Computed values

Li2Al3Ag3 [Pmmm] (1 + 1 superlattice) was studied in PET-MAD-S 1.6 (machine-learned potential), where its formation enthalpy equals -0.15 eV/atom.
Within PBE+D3(BJ), a 2D sheet of SnS2 (stannic sulfide) is found to have a VBM depth below vacuum of 6.76 eV.
Within PET-OMat-S (machine-learned potential), TiGaAl2Sb2As2 [Pmm2] ((4+4) SL) is found to have an average volume per atom of 27.2 Å^3/atom.
Mo2S2TeSe [R3m] ((1+1) SL) was studied in PBE+D3(BJ), where its B0 equals 60 GPa.
A 2D sheet of MoS2 (molybdenum(IV) sulfide) (two monolayers stacked with a 180° twist, sulfur above sulfur) was studied in DFT (LDA), where its VBM depth below vacuum equals 5.96 eV.
Within DFT (PBE), HfZrCN [P-6m2] ((4+4) SL) is found to have a density of states within about 0.4 eV of the Fermi energy of 0.242 states/eV per atom.
A 2D sheet of WS2 (tungsten(IV) sulfide) (two monolayers stacked with a 180° twist, sulfur above sulfur) was studied in PET-OMat-S+D3(BJ) (machine-learned potential), where its interlayer binding energy of the bilayer equals 0.390 J/m^2.
A sheet of BiSbSe3 (two layers, turned 180°, Se over Se) was studied in hybrid DFT (HSE06) (remark: doubtful), where its E_vac − E_CBM equals 4.94 eV.
NaLiTeSe [P3m1] ((2+2) SL) was studied in DFT (r2SCAN), where its hole effective mass (harmonic mean over directions) equals 0.549 m0.
A sheet of Ga2TeSe (two layers, parallel, Te over Ga) was studied in hybrid DFT (HSE06) (remark: doubtful), where its E_vac − E_CBM equals 4.24 eV.
CsCl-type LiMg was studied in SevenNet-0 (machine-learned potential), where its B0 equals 28 GPa.
Experiment gives LiCl (Fm-3m) a volume of 17.00 Å³/atom (diffraction). Within DFT (PBE), rock-salt lithium chloride [Fm-3m] is found to have an average volume per atom of 17.1 Å^3/atom.
Mg2Cu2SnSb [P-4m2] ((1+1) SL) was studied in SCAN, where its average volume per atom equals 19.3 Å^3/atom.
Within DFT (PBE), a 2D sheet of HfSTe (bilayer, 180° twist, Te on top of S) (remark: doubtful) is found to have an E_vac − EF of 4.91 eV.
CdHgZn2Te4 [P3m1] ((1+1) SL) was studied in DFT (PBE), where its hole effective mass (harmonic mean over directions) equals 0.130 m0.
Within MACE-MPA-0 (machine-learned potential), Ag2CuIn [Pmm2] is found to have a B0 of 78 GPa.